DFT results

GGA-PBE gives Nd2Mn4Ni13 [R3m] an E_form of -0.16 eV/atom.
AM05 predicts that rock-salt tin antimonide [Fm-3m] has a C44 of 16.93 GPa, a Hill-averaged Poisson ratio of 0.287, a longitudinal wave velocity of the polycrystalline aggregate of 3.767 km/s, a transverse elastic wave velocity in the polycrystal of 2.059 km/s and a Debye temperature Θ_D from the average sound velocity of 223.5 K. Measurements on SnSb (rhombohedral, incommensurately modulated superlattice, R-3m) find a Debye temperature of 208 K (calorimetric, specific heat).
PET-MAD-S 1.6 (machine-learned potential) predicts that LaPt2GeSi [Pmm2] (remark: without LO-TO splitting) has a top zone-centre optical mode of 302 1/cm.
GGA-PBEsol predicts that TaCoCu [Cmcm] (sheared by +4.5% between the [001] and [010] axes) has a net magnetic moment μ of 0.18 μ_B/atom.
GGA-PBEsol gives Hg2PI [P3m1] a crystal density of 8.520 g/cc, a mean nearest-neighbour distance of 2.725 angstrom, a lattice parameter along the a axis of 4.079 angstrom, a lattice constant c of 7.561 angstrom and a mean P-site bond distance (CN = 6) of 2.694 angstrom.
PET-OMat-S (machine-learned potential) predicts that Ga4AlP4As [Imm2] has an atomic volume of 21.4 Å3/atom.
GGA-PBEsol gives Ca2SnTiO6 [P4/mmm] an E_form of -2.65 eV/atom.
HSE06@PBE predicts that ordered Ga0.5Al0.5N [Cm] has a theoretical direct band gap of 4.229 eV.
r²SCAN predicts that NaTe2O6 [Fd-3m] has an electronic density of states near the Fermi level (within about 0.4 eV) of 0.061 states/eV per atom.
GGA-PBE gives cubic BaSnO3 [Pm-3m] (+3% biaxial strain in the (111) plane) an E_strain of 20.82 meV/atom and a mean in-plane stress (negative in compression) of 7.421 GPa.
PET-MAD-S 1.6 (machine-learned potential) predicts that stannous sulfide [Fm-3m] (in the PbS lattice) has a bulk modulus B_0 of 40 GPa. In experiments on SnS (Pnma), the bulk modulus is 36.6 GPa (synchrotron powder XRD under pressure).
r²SCAN gives Cs2Tl2Br3Cl3 [Fmm2] (-0.8% uniaxial deformation along [010]) an atomic volume of 37.2 Å3/atom.
r²SCAN predicts that BaCaTi2O6 [I-42m] has an E_form of -3.38 eV/atom.
r2SCAN+rVV10 gives Hf2NbC2N [P3m1] an atomic volume of 11.7 Å3/atom.
GGA-PBEsol gives Mg4CdO5 [Immm] (at 8 GPa) an electron band mass of 0.34 m₀.
PBE+U gives Li3VP2O8 [C2/m] a lattice parameter along the a axis of 8.204 angstrom, a unit-cell edge length b of 5.478 angstrom, a lattice constant c of 6.243 angstrom and a conventional unit cell angle β of 90.30 degrees.